Calculated properties

[PBEsol] tetragonal Nb4VRh5 (P4/mmm): mean atomic volume = 14.9 Å^3/atom
[PBEsol] Ti2AlO5 (Cmcm): mean atomic volume = 10.8 Å^3/atom
[HSEsol] cubic MoCr4Al (F-43m): mean atomic volume = 12.2 Å^3/atom
[rigid-ion Morse (force field)] tetragonal Ba2Sc2O5 (P4/mmm): mean atomic volume = 15.9 Å^3/atom
[r2SCAN] rhombohedral Ba2BiBr (R-3m): mean atomic volume = 43.6 Å^3/atom
[SevenNet-l3i5+D3(BJ) (machine-learned potential)] tetragonal KAlTe2 (I4/mcm): mean atomic volume = 31.1 Å^3/atom
[HSE06] trigonal Fe7SnAl4 (P-3m1) (remark: doubtful): mean atomic volume = 13.7 Å^3/atom
[MACE-MPA-0 (machine-learned potential)] cubic strontium plumbate (SrPbO3) (Pm-3m): mean atomic volume = 15.8 Å^3/atom; vs observed: SrPbO3 (Pnma): volume 14.54 Å³/atom (diffraction)
[vdW-DF-cx] YRu2Zn3 (P6/mmm): mean atomic volume = 16.2 Å^3/atom
[SevenNet-l3i5 (machine-learned potential)] orthorhombic Sc8AsPBi6 (Immm), -1% isotropic strain within the (100) plane: mean atomic volume = 25.4 Å^3/atom
[MS-PBEl] rhombohedral KInO2 (R-3m): mean atomic volume = 15.1 Å^3/atom
[SevenNet-0 (machine-learned potential)] orthorhombic Sr4Al5Ga (Amm2): mean atomic volume = 30.2 Å^3/atom
[PBEsol] tetragonal antimony tetroxide (SbO2) (I4_1/amd): mean atomic volume = 15.5 Å^3/atom; vs observed: SbO2 (Pna21): volume 12.81 Å³/atom (diffraction)
[vdW-DF2] trigonal YFeI (P-3m1): mean atomic volume = 28.5 Å^3/atom
[HSE06] Hf2GaC (R3m), at 6 GPa: mean atomic volume = 15.8 Å^3/atom
[HSE06] TlVN2 (Fd-3m): mean atomic volume = 17.1 Å^3/atom
[SevenNet-l3i5 (machine-learned potential)] TaNb3N4 (P21/m), at 3 GPa: mean atomic volume = 11.0 Å^3/atom
[PBEsol] orthorhombic Ce2FeGe4 (Amm2), uniaxial [100] strain of -2%: mean atomic volume = 19.3 Å^3/atom
[r²SCAN+rVV10] FeSi (Pm-3m), +1% biaxial strain in the (111) plane: mean atomic volume = 10.2 Å^3/atom
[r2SCAN] trigonal MoRuIrO6 (P3m1): mean atomic volume = 9.7 Å^3/atom
[PBEsol] CrPd3 (I4/mmm), -0.8% biaxial strain in the (001) plane: mean atomic volume = 14.0 Å^3/atom
[r2SCAN] SbSO (I4/mmm): mean atomic volume = 17.4 Å^3/atom
[r2SCAN] Mg2PbSnTe4 (P2/m): mean atomic volume = 30.1 Å^3/atom
[r2SCAN] trigonal In4NPAs2 (P3m1), at a pressure of 2 GPa: mean atomic volume = 23.7 Å^3/atom
[PET-OMat-S+D3(BJ) (machine-learned potential)] monoclinic Ga2SeS (Cm), uniaxial [100] strain of -1% (remark: doubtful: it relaxed to a cell whose proportions differ from the given one's by over 8%): mean atomic volume = 22.9 Å^3/atom
[rVV10] C2MgN2Se2 (P21/c): mean atomic volume = 19.7 Å^3/atom
[PET-OMat-S (machine-learned potential)] tetragonal Mn2FeAl3 (P4/mmm), -2% isotropic strain within the (001) plane: mean atomic volume = 12.7 Å^3/atom
[PET-MAD-S 1.6 (machine-learned potential)] monoclinic Ba4SiF4 (C2/m): mean atomic volume = 29.4 Å^3/atom
[PET-OMat-S (machine-learned potential)] tetragonal NbTi3P2 (I4mm): mean atomic volume = 15.0 Å^3/atom
[SG4] monoclinic RbKCu4Cl4I2 (Pm): mean atomic volume = 26.2 Å^3/atom
[MACE-MPA-0 (machine-learned potential)] Co2NiAl4 (R-3m): mean atomic volume = 12.9 Å^3/atom
[r2SCAN] tetragonal Sc6Ru4FeCo (P4/mmm), uniaxial [100] strain of +2% (remark: doubtful): mean atomic volume = 16.4 Å^3/atom